DFT results

- Pd2GeSi [P4/mmm]: GGA-PBEsol bulk modulus B0 130 GPa
- hexagonal Sn [P6_3/mmc]: GGA-PBEsol bulk modulus B0 42 GPa; vs experimental value: Sn (I41/amd): bulk modulus 58.2 GPa (cast)
- rutile GeO2 [P4_2/mnm], under biaxial strain of +3% in the (001) plane: GGA-PBEsol bulk modulus B0 169 GPa; vs experimental value: unstrained GeO2 (rutile, P42/mnm): bulk modulus 265 GPa (single crystal, isothermal, K' assumed 4, diamond anvil cell XRD)
- tetragonal ScInN2 [P4/mmm]: PET-OMAD-S (machine-learned potential) bulk modulus B0 182 GPa
- cubic RhAl3 [Pm-3m]: GGA-PBE bulk modulus B0 137 GPa
- L12 ZrIr3: GGA-PBEsol bulk modulus B0 299 GPa
- cubic Li4HCl3 [Pm-3m]: PET-OMAD-S (machine-learned potential) bulk modulus B0 35 GPa
- cubic Nb3VFe4Sb4 [P-43m]: GGA-PBEsol bulk modulus B0 182 GPa
- tetragonal WMo [P4/nmm]: GGA-PBEsol bulk modulus B0 304 GPa
- tetragonal RuPd [P4/mmm]: PET-OMAD-S (machine-learned potential) bulk modulus B0 262 GPa
- trigonal Rb2PdC2 [P-3m1]: GGA-PBEsol bulk modulus B0 35 GPa
- tetragonal Ge3Si [P-4m2]: GGA-PBEsol bulk modulus B0 75 GPa
- HfNbCN [P3m1]: GGA-PBEsol bulk modulus B0 291 GPa
- 1T-SnS2, at 6 GPa: PBE+D3(BJ) bulk modulus B0 77 GPa; vs experimental value: SnS2 (P-3m1) at ambient pressure: bulk modulus 27.9 GPa
- trigonal Cd2SSe [P3m1]: GGA-PBEsol bulk modulus B0 56 GPa
- NaH [Fm-3m]: GGA-PBEsol bulk modulus B0 24 GPa; vs experimental value: bulk modulus 19.4 GPa (powder, high-pressure X-ray diffraction)
- MgZnO2 [P3m1]: GGA-PBEsol bulk modulus B0 132 GPa
- Cd3HgTe4 [P-43m]: PET-OMAD-S (machine-learned potential) bulk modulus B0 40 GPa
- rock-salt LiCl [Fm-3m], at 7.5 GPa: GGA-PBEsol bulk modulus B0 66 GPa; vs experimental value: LiCl (rocksalt, Fm-3m) at ambient pressure: bulk modulus 29.8 GPa (298 K, isothermal, from compiled compressibilities)
- face-centered cubic Re: rev-vdW-DF2 bulk modulus B0 379 GPa; vs experimental value: Re (phase not stated): bulk modulus 372 GPa (measurement temperature between 1 and 300 K)
- hexagonal diamond Si, uniaxial strain ∥ [11-20]: +1.5%: GGA-PBEsol bulk modulus B0 90 GPa; vs experimental value: unstrained Si (diamond, Fd-3m): bulk modulus 99 GPa
- tetragonal MoTi2N3 [I4/mmm]: GGA-PBEsol bulk modulus B0 322 GPa
- trigonal AgCuAl [P3m1]: PET-OMat-S (machine-learned potential) bulk modulus B0 107 GPa
- Sc2GaN3 [I4/mmm]: GGA-PBEsol bulk modulus B0 210 GPa
- cubic Li4I3Br [Pm-3m]: LDA bulk modulus B0 27 GPa
- L12 YAl3 [Pm-3m]: PET-MAD-S 1.6 (machine-learned potential) bulk modulus B0 70 GPa
- Pb2SnS3 [P-3m1]: PET-OMAD-S (machine-learned potential) bulk modulus B0 53 GPa
- tetragonal Al4PAsSb2 [I-42m]: PET-OMat-S+D3(BJ) (machine-learned potential) bulk modulus B0 66 GPa
- defect chalcopyrite HgGa2Te4: GGA-PBEsol bulk modulus B0 31 GPa
- tetragonal LaVO4 [I41/amd]: PET-OMAD-S (machine-learned potential) bulk modulus B0 60 GPa; vs experimental value: LaVO4 (I41/amd): bulk modulus 93 GPa (nanostructure, high-pressure XRD)
- ScInGaN3 [P3m1]: PET-OMat-S+D3(BJ) (machine-learned potential) bulk modulus B0 193 GPa
- hexagonal close-packed Sr: GGA-PBEsol bulk modulus B0 12 GPa; vs experimental value: Sr (fcc, Fm-3m): bulk modulus 11.6 GPa